Computed values

Crystal; Symmetry; Case; Theory; Remark; Result; observed
AuTa6C4Sb; Pmmn; -; r2SCAN meta-GGA; -; "mass density 14.63 g/cc; cohesive energy 7.54 eV atom⁻¹; density of states at the Fermi level 0.227 per eV per atom"; -
Nd2Ge3O9; P-1; carriers: electrons; HSE06 with spin-orbit coupling where it matters, at 300 K; without spin-orbit coupling; density of states effective mass for electrons mde with the HSE06 hybrid functional 0.42 m₀; -
CsNaSiAs2; Fddd; -; HSE06 hybrid DFT; -; calculated bandgap energy 1.94 eV; -
Sc6AsSe5; C2/m; -; r2SCAN+rVV10; -; "elongation ratio of the Wulff shape 1; Wulff shape flatness 1; Wulff area fraction of the main facet family 67 %; ⟨γ⟩_Wulff 0.72 J/m^2; formation energy of a 5-nanometer particle -1.693 eV atom⁻¹"; -
Ga4TeS3; P63/mmc; -; HSE06 hybrid DFT; -; cell volume per atom 27.0 Å^3/atom; -
Cd30SnSe21S11; Cm; -; r2SCAN meta-GGA; -; "rigidity modulus 15 GPa; Young's modulus E 42 GPa"; -
Ir2ZnS4; Pnma; H interstitial defect (H_i); the study of a defect (r2SCAN, against HSE06's band edges); -; "formation energy of H_i⁺ at the VBM 0.72 eV; defect formation energy for a midgap Fermi level, minimized over the allowed atomic chemical potentials 1.30 eV"; -
kesterite copper cadmium germanium sulfide; -; -; r2SCAN+rVV10; -; formation energy -0.50 eV atom⁻¹; -
KTaO3; Pm-3m; (211) surface; r2SCAN meta-GGA; -; surface energy γ 1.07 J/m^2; -
VMnAu2; P4mm; -; r2SCAN meta-GGA; -; cell volume per atom 16.2 Å^3/atom; -
Ti2HfBaN4; P4/nmm; -; DFT (PBEsol); -; magnetization M 0.00 μ_B/atom; -
PtRhAs; Fm-3m; -; r2SCAN+rVV10; -; cell volume per atom 16.0 Å^3/atom; -
MoTa2K2TeO12; C2; -; HSE06 hybrid DFT; -; calculated bandgap energy 4.18 eV; -
WTa4Ge3(101) surface; I4/mcm; -; r2SCAN meta-GGA; -; vacuum work function 4.26 eV; -
titanium monosulfide; R3m; -; r2SCAN+rVV10; -; cell volume per atom 16.4 Å^3/atom; TiS (R-3m): volume = 14.86 Å³/atom (diffraction)
Ga2Fe6W; P-31m; -; r2SCAN meta-GGA; -; formation energy 0.00 eV atom⁻¹; -
Cu5Sn4Bi2; P-3m1; -; r2SCAN+rVV10; -; bulk modulus K 73 GPa; -
VWNiPt3; Pmmn; -; r2SCAN meta-GGA; -; magnetization M 0.00 μ_B/atom; -
Sc2HfN3; P-3m1; -; r2SCAN meta-GGA; -; formation energy -2.12 eV atom⁻¹; -
Rh6TlNa11F36; P3; -; r2SCAN meta-GGA; -; "mass density 4.11 g/cc; energy relative to the most stable decomposition products 39 meV atom⁻¹; cohesive energy 3.76 eV atom⁻¹"; -
Ir2BaO6; R3; neutral missing O atom (v_O); r2SCAN meta-GGA; -; change in net spin moment caused by a single vacancy 1.27 μ_B; -
Zr6Pd16In7; Fm-3m; (331) surface; r2SCAN meta-GGA; -; surface energy γ 1.30 J/m^2; -
Zr3Hg2C2; R-3m; (0001) surface; r2SCAN meta-GGA; -; adsorption energy of the undissociated H2O molecule with the r²SCAN meta-GGA -0.30 eV; -
Mo2NbCuSe6; P2/m; -; r2SCAN+rVV10; -; magnetization M 0.00 μ_B/atom; -
titanium dioxide(B); C2/m; -; r2SCAN for the defects, against the other code's G0W0 band edges; -; "p-type Fermi-level pinning energy relative to the G₀W₀ valence band maximum 1.90 eV; E_CBM(G0W0) − EF at the n-type doping limit -0.54 eV"; -
Pb3V2O9; P21/m; -; r2SCAN+U; -; magnetization M 0.00 μ_B/atom; -
ordered W0.5Mo0.5O3; P-1; -; r2SCAN+U+rVV10; -; "rigidity modulus 52 GPa; Young's modulus E 115 GPa"; -
chalcopyrite-type CuPN2; -; -; HSE06 hybrid DFT; -; calculated bandgap energy 3.27 eV; -
Cr16AuBi3Ag3NaO56; I4; -; HSE06 hybrid DFT; -; calculated bandgap energy 2.44 eV; -
Ba2AgInTe3; Cmce; (001) surface; r2SCAN+rVV10; perhaps lowered by a distortion; surface energy γ 0.33 J/m^2; -
ReRh; Pmma; -; DFT (PBEsol); -; "rigidity modulus 207 GPa; Young's modulus E 521 GPa"; -
BeIrSr2; R3m; -; r2SCAN+rVV10; -; mean energy for a set of vacant lattice sites 1.59 eV; -